Simulation summary

Compound, Symmetry, System, measured, Functional, Remark, Result
bismuth(III) selenide, R-3c, "(0001) surface plane, 9.7 Å film", -, HSE06 hybrid DFT, -, mean distance to the nearest neighbour 2.785 Å; distance between the film's outermost nuclei 8.129 Å; shortest distance between two atoms 2.687 Å
CaV2O5, Pmmn, "sulfur substitutional on oxygen (S_O) (next to 1 V), 1 in 20", -, DFT (PBEsol), not the ground state, net spin moment of the cell 8 μB; largest spin moment on one atom 0.928 μB
InAl2NP2, I-4m2, "(100) surface plane, 5.6 Å film", -, HSE06 hybrid DFT, -, theoretical band gap 0.71 eV
Ti2Mo3Si4, P2_1/c, "(100) surface plane, 12.3 Å film", -, r2SCAN meta-GGA, -, density of states within about 0.2 eV of the Fermi level 0.668 states/eV per atom
TaCo2B4, Immm, -, -, DFT-LDA, -, density of states within about 0.4 eV of the Fermi level 0.348 states/eV per atom
lithium niobite, P6_3/mmc, "cobalt substitutional on niobium (Co_Nb), 25% Co", -, r2SCAN meta-GGA, -, lattice constant a 2.896 Å; lattice constant c 10.31 Å; mean distance from the doped site to its 6 nearest neighbours 2.068 Å; change in volume per atom -1.707 %
BaCu3O4, Cmmm, "arsenic substitutional on copper (As_Cu) (site 2 of 2), 1 in 12", -, r2SCAN+D3(BJ)-ATM, "doubtful: the moment doesn't fit the electron count, so bands are partly filled on this k-mesh", net spin moment of the cell 3.719 μB; largest spin moment on one atom 0.586 μB
Ba2Au2Sn, Immm, "(100) surface plane, 7.1 Å film", -, DFT-LDA, -, work function 2.59 eV
ZrP2O6F2, -, "neutral fluorine vacancy (V_F) in a sheet, 33-atom cell, from the pure elements", -, SevenNet-l3i5 (machine-learned potential), -, formation energy 4.99 eV
CaMn2Bi2, P2_1/m, -, "CaMn2Bi2 (trigonal CaAl2Si2-type, P-3m1): ordered moment 3.85 μB (for Mn, neutron diffraction)", r2SCAN meta-GGA, not the ground state, density of states within about 0.4 eV of the Fermi level 0.391 states/eV per atom; spin polarisation near the Fermi level 18.73 %; shear modulus (Hill average) 23.13 GPa; Young's modulus (Hill average) 59.01 GPa; largest spin moment on one atom 4.338 μB; Poisson's ratio (Hill average) 0.276
IrSF, R3m, "antimony substitutional on sulfur (Sb_S), 1 in 16", -, r2SCAN+D3(BJ), -, lattice constant a 3.365 Å; lattice constant c 14.65 Å; mean distance from the doped site to its 3 nearest neighbours 2.528 Å; change in volume per atom 1.011 %
ScHfIr2, -, "thin (100)-oriented layer, about 9 Å thick ({110} on the underlying cubic axes)", -, DFT-LDA, -, theoretical band gap 0.00 eV
MgScAu2, P63/mmc, -, -, DFT (PBEsol), -, volume 18.9 Å³/atom
Ti4Ag3, I4/mmm, -, -, PET-OMat-S (machine-learned potential), -, formation energy -0.07 eV/atom
CrPd4Au4, I4/mmm, -, -, DFT (PBEsol), not the ground state, elastic constant C13 163.9 GPa; elastic constant C33 227.0 GPa; elastic constant C44 77.55 GPa; largest spin moment on one atom 3.172 μB; Poisson's ratio (Hill average) 0.365; longitudinal speed of sound in a polycrystal 4.118 km/s
AlB2-type manganese diboride, P6/mmm, "zinc substitutional on manganese (Zn_Mn), 1 in 8", -, HSE06 hybrid DFT, -, substitution energy 2.30 eV
Ti3Ru, Cmcm, "(010) surface, 4.4 Å film", -, DFT (PBEsol), -, density of states within about 0.2 eV of the Fermi level 1.488 states/eV per atom
Ti3TeSe2, C2/m, -, -, r2SCAN+D3(BJ), -, density 5.990 g/cm³; mean distance to the nearest neighbour 2.612 Å; lattice constant a 14.59 Å; lattice constant b 4.855 Å; lattice constant c 6.719 Å; β of the conventional cell 90.66 °
SnGeSb3O10, C2, -, -, DFT (PBEsol), -, formation energy -1.44 eV/atom
Zr2Ti3NbN6, P3m1, "bismuth substitutional on zirconium (Bi_Zr) (site 1 of 2), 1 in 8", -, r2SCAN meta-GGA, -, density of states within about 0.4 eV of the Fermi level 0.383 states/eV per atom
LaPd2O4, I4_1/a, "neutral lanthanum vacancy (V_La), 28-atom cell, from the pure elements", -, LAK, doubtful: it includes the strain energy of another functional's geometry, formation energy 12.92 eV
Ti5MoZn4, P4/mmm, "neutral titanium vacancy (V_Ti) (site 3 of 3), 40-atom cell", -, HSEsol, -, density of states within about 0.4 eV of the Fermi level 0.579 states/eV per atom
Co4GaSe8, F-43m, "(001) surface plane, 10.0 Å film", -, PET-OMat-S (machine-learned potential), -, surface energy 0.34 J/m2
ZrVSb, I4/mmm, -, -, BLYP, -, density of states within about 0.2 eV of the Fermi level 0.640 states/eV per atom